Crystal & Space group & Functional & Calculated energy band gap [eV] & experiment \\
\hline
Cs$_2$Co$_2$O$_5$ & P6$_3$ & r2SCAN+U & 1.70 & - \\
cesium telluride (Cs$_2$Te) & Fm-3m & HSE06 & 2.57 & Cs2Te (Pnma): band gap = 3.3 eV \\
Cs$_2$TlLuF$_6$ & Fm-3m & HSE06 & 5.92 & - \\
KLaTaMoO$_6$ & C2/c & r²SCAN & 1.14 & - \\
TlSi$_2$BTe$_6$ & P1 & HSE06 & 1.89 & - \\
LiBiS$_2$ & R-3m & PBE & 1.41 & - \\
lithium thioantimonate (Li$_3$SbS$_4$) & I-42m & r²SCAN & 2.64 & - \\
YIrSn & P-62m & r²SCAN & 0.00 & - \\
alpha-B & R-3m & r²SCAN & 1.61 & B (phase not stated): band gap = 1.45 eV \\
Ba3(BO3)2 & R-3c & HSE06 & 6.03 & - \\
HfZrO4 & I-4m2 & DD-RSH-CAM with spin-orbit coupling & 7.23 & - \\
alpha-sodium disulfide & - & HSE06 & 2.00 & - \\
cristobalite-type BPO4 & I-4 & DD-RSH-CAM & 12.42 & - \\
strontium indate (SrIn$_2$O$_4$) & Fd-3m & r2SCAN+rVV10 & 2.36 & SrIn2O4 (orthorhombic, Pnma): band gap = 3.67 eV (powder, diffuse reflectance) \\
KTeF$_7$ & Cmcm & HSE06 & 5.78 & - \\
AgHgSI & P2221 & HSE06 & 1.46 & - \\